crystal & measured & method & remark & top zone-centre optical mode [1/cm] \\
\hline
hexagonal molybdenum monophosphide & highest zone-centre phonon = 409 cm⁻¹ (single crystal, Raman at room temperature) & r²SCAN & without LO-TO splitting & 409 \\